Calculations on rutile magnesium fluoride (P42/mnm) with r2SCAN+D4 yield a bulk elastic modulus of 107 GPa. Experimentally, it has a bulk modulus of 99.6 GPa (rutile, isothermal, converted from adiabatic, ultrasonic).
With r2SCAN0, we obtain for Na2O (Fm-3m) an atomic volume of 13.5 Å³/atom. In the lab, Na2O (Fm-3m) shows a volume of 14.25 Å³/atom (diffraction).
Calculations on cobalt(II) bromide (P-3m1) with HSE06+D3, Reuss's bound, as under hydrostatic pressure (remark: D3 may have made this false; near a switch in D3) yield a bulk elastic modulus of 25 GPa. Experimentally, CoBr2 (P-3m1) has a bulk modulus of 24.9 GPa.
Calculations on B2 RhAl (Pm-3m) with vdW-DF-cx yield an E_f of -1.07 eV per atom. When RhAl (Pm-3m) is measured, the formation enthalpy is -212.7 kJ/mol (powder, direct synthesis calorimetry).
Calculations on CsNbB2O6 (Pmn21) with vdW-DF2 yield an atomic volume of 15.4 Å³/atom. As measured, it has a volume of 14.58 Å³/atom (diffraction).
Calculations on Nd3Ni13B2 (P6/mmm) with vdW-DF2 yield an atomic volume of 14.4 Å³/atom. When it is measured, the volume is 13.14 Å³/atom (diffraction).
Calculations on rock-salt SmTe (Fm-3m) (4f electrons in the valence) with r2SCAN0 yield a μ_spin(Sm) of 5.95 μB.
Calculations on Na2Te (Fm-3m) (on the r2SCAN+rVV10 structure) with r2SCAN0 yield a calculated electronic band gap of 3.89 eV.
Calculations on orthorhombic PdS2 (Pbca) with revTPSS yield a calculated minimum direct energy gap of 1.08 eV.
Calculations on Mg7Si4O14(OH)2 (C2) with vdW-DF2 yield an isotropic shear modulus of 83.9 GPa, a Young's modulus (isotropic average) of 206 GPa and a ν_iso of 0.228.
With r2SCAN+D4, we obtain for cobalt triantimonide skutterudite a calculated electronic band gap of 0.47 eV. When it is measured, the band gap is 0.04 eV (skutterudite, single crystal, Shubnikov-de Haas).
Calculations on perovskite potassium copper fluoride (I4/mcm) with B3LYP yield a highest phonon frequency as q → 0 including the nonanalytic term of 538 cm⁻¹.